{"formula": "Tl2Cu2SnS4", "sg": "Ibam", "case": "compare: mixture", "xc": "PBE", "equilibrium volume V_0 (GGA-PBE) [Å^3/atom]": 23.78, "formation energy ΔE_f at the Perdew–Burke–Ernzerhof level [eV atom⁻¹]": -0.318, "expt.": "volume = 22.58 Å³/atom (175 K, diffraction)"}
{"formula": "CrVO4-type VPO4", "sg": "Cmcm", "xc": "r2SCAN+rVV10", "largest atomic magnetic moment [μB]": 1.50, "μ_0M [T]": 0.00, "energy change from FM to the most stable non-FM ordering [meV per magnetic atom]": -36, "expt.": "ordered moment = 0.8 μB (for V, 2 K, neutron powder diffraction)"}
{"formula": "O3-type CrKO₂", "case": "bands: r2scan, kelvin: 600", "xc": "r2SCAN+DMFT on the frontier bands at 600 K, paramagnetic", "PM-phase bandgap E_g with the frontier bands treated in DMFT [eV]": 5.0, "persistent local magnetic moment along one axis in the paramagnetic state (frontier-band DMFT) [μB]": 3, "instantaneous on-site magnetic moment along a single axis from dynamical mean-field theory applied to the frontier bands [μB]": 2.99}
{"formula": "BaCu₃P₃", "sg": "Pm-3n, No. 223", "xc": "r2SCAN", "formation energy from the elements [eV atom⁻¹]": -0.47}
{"formula": "K2CdSiS4", "sg": "I-42m", "xc": "HSEsol", "formation energy from the elements [eV atom⁻¹]": -1.09}
{"formula": "orthorhombic HgO", "xc": "r2SCAN+rVV10", "atomic volume [Å^3/atom]": 16.0, "expt.": "volume = 16.07 Å³/atom (diffraction)"}
{"formula": "CsHO₄S", "sg": "P1, No. 1", "xc": "DD-r2SCANH with spin-orbit coupling", "theoretical VBM–CBM gap [eV]": 10.21}
{"formula": "AgBaSe₃Y", "sg": "Cmcm, No. 63", "xc": "PBE", "theoretical VBM–CBM gap [eV]": 1.34}